Formula; Symmetry; Method; Remark; Result; observed
ScInTe3; Cmc21; HSE06+D3; -; "computed min. direct gap 1.05 eV; volumetric mass density 6.04 g/cc; E_hull (compound itself excluded from the hull) 65 meV/atom"; -
LaPaS4 (lanthanum protactinium sulfide); R-3m, #166; HSE; -; computed min. direct gap 2.78 eV; -
wurtzite lithium chloride; -; HSE; -; computed min. direct gap 7.35 eV; LiCl (Fm-3m): band gap = 9.4 eV
CuIn2AsSe2; I-4m2; HSE; -; computed min. direct gap 0.52 eV; -
Ga5As3Te3; Cm, #8; HSE; -; computed min. direct gap 0.18 eV; -
Cu2MgGeSe4; Pmn21; r²SCAN; -; computed min. direct gap 0.57 eV; -
Cu2InBSe4; I-4; r²SCANh; -; "computed min. direct gap 1.66 eV; computed band gap with SOC 1.59 eV; volumetric mass density 5.75 g/cc; E_hull (compound itself excluded from the hull) 28 meV/atom"; -
CuAlS2; R-3m; HSE; -; "computed min. direct gap 3.40 eV; volumetric mass density 3.45 g/cc; E_hull (compound itself excluded from the hull) 107 meV/atom"; CuAlS2 (chalcopyrite, I-42d): band gap = 3.49 eV, density = 3.47 g/cm³
barium polonide; Fm-3m, #225; HSE; -; "computed min. direct gap 2.58 eV; computed band gap with SOC 1.29 eV; volumetric mass density 6.19 g/cc; E_hull (compound itself excluded from the hull) -269 meV/atom"; density = 6.3 g/cm³ (halite type)
Cu2In2TeS3; C2; HSE; -; computed min. direct gap 1.07 eV; -
Pr3O4I; Cmcm, #63; HSE; 4f levels left out; computed min. direct gap 5.43 eV; -
Ba2LuNbO6 (barium lutetium niobium oxide); Fm-3m, #225; HSE; -; "computed min. direct gap 4.53 eV; computed band gap with SOC 4.50 eV"; -
Mg3Al2Si3O12; Ia-3d; HSE; -; computed min. direct gap 7.11 eV; band gap = 8.7 eV (pyrope, 300 K, normal-incidence specular reflectance)
Al2Ag2Te3S; C2, #5; HSE; -; computed min. direct gap 2.13 eV; -
Cu2SiSe2S; Cmc21, #36; HSE; -; computed min. direct gap 2.10 eV; -
MgZn4S5 (magnesium zinc sulfide); P3m1, #156; HSE; -; computed min. direct gap 3.45 eV; -
MgGa2SnN4 (magnesium gallium tin nitride); I-42m, #121; HSE; -; "computed min. direct gap 2.44 eV; volumetric mass density 5.61 g/cc; E_hull (compound itself excluded from the hull) 46 meV/atom"; -
Ca2Hf7O16 (calcium hafnium oxide); R-3, #148; HSE; -; "computed min. direct gap 6.01 eV; computed band gap with SOC 5.98 eV"; -
defect chalcopyrite cadmium gallium selenide; I-4, #82; HSE; -; "computed min. direct gap 2.40 eV; computed band gap with SOC 2.25 eV"; smallest direct gap = 2.41 eV (direct, optical absorption), band gap = 2.43 eV
Bi4Te5Se; C2/m; HSE; -; computed min. direct gap 0.37 eV; -
MgHgSe2 (magnesium mercury selenide); I-42d, #122; HSE; -; computed min. direct gap 1.66 eV; -
ZrSeS; P3m1, #156; HSE; -; computed min. direct gap 2.00 eV; -
Ag4Hg3Sn2Se9 (silver mercury tin selenide); P1, #1; HSE; -; computed min. direct gap 1.00 eV; -
tetragonal silver indium sulfide; -; HSE; -; computed min. direct gap 1.47 eV; band gap = 1.87 eV (tetragonal chalcopyrite)